MoPt2-type VPt$_2$ (Immm), +1% biaxial strain in the (001) plane
functional: mBEEF
average DOS within approximately ±0.2 eV of the Fermi level: 0.655 states/eV per atom
mean Fermi speed: 4.854 10⁵ m/s
E(ε) − E(0): 4.810 meV atom⁻¹
average of the two in-plane principal stresses (tension taken as positive): 4.922 GPa

intermetallic TaNb$_2$W$_3$ (P2/m)
functional: r²SCAN
average DOS within approximately ±0.4 eV of the Fermi level: 0.745 states/eV per atom
highest Γ-point phonon frequency of the simulation cell: 269.8 1/cm

cubic KTaO$_3$, -1.5% biaxial strain in the (110) plane
functional: GGA-PBEsol
calculated minimum direct band gap: 2.639 eV
expt.: unstrained KTaO3 (Pm-3m): smallest direct gap = 4.35 eV (single crystal, spectroscopic ellipsometry)

intermetallic RbKLiBi (P2$_1$/m)
functional: GGA-PBEsol
polycrystalline shear modulus in the Voigt-Reuss-Hill approximation: 7.32 GPa
polycrystalline Young's modulus (Hill): 18.54 GPa
highest Γ-point phonon frequency of the simulation cell: 415.1 1/cm
mixing enthalpy with respect to Cmcm Rb$_2$LiBi and Cmcm K$_2$LiBi: 0.542 meV atom⁻¹
VRH Poisson's ratio: 0.266
isotropic aggregate V$_P$: 2.490 km/s